At the HSE06 hybrid DFT level, spinel cadmium aluminum sulfide shows a cell volume per atom of 19 Å3/atom. In the lab, CdAl2S4 (I-4) shows a volume of 22.82 Å³/atom (diffraction).
According to r2SCAN+U, rhombohedral NiPtO2 [R-3m] has a cell volume per atom of 11 Å3/atom.
According to r2SCAN meta-GGA, Lu2ScAlO6 [P21/c] has a cell volume per atom of 11 Å3/atom.
At the optB86b-vdW level, monoclinic ScRuNOF6 [Cm] shows a cell volume per atom of 16 Å3/atom.
At the r2SCAN+rVV10 level, tetragonal DyZrSb [I4/mmm] shows a cell volume per atom of 25 Å3/atom.
According to r2SCAN meta-GGA, orthorhombic TlIn3S3 [Pnnm] has a cell volume per atom of 26 Å3/atom.
At the r2SCAN+rVV10 level, orthorhombic Lu3GeSe2 [Immm] shows a cell volume per atom of 23 Å3/atom.
According to r2SCAN meta-GGA, orthorhombic Ba4Ca2NdAgHf8O24 [Pmm2] has a cell volume per atom of 14 Å3/atom.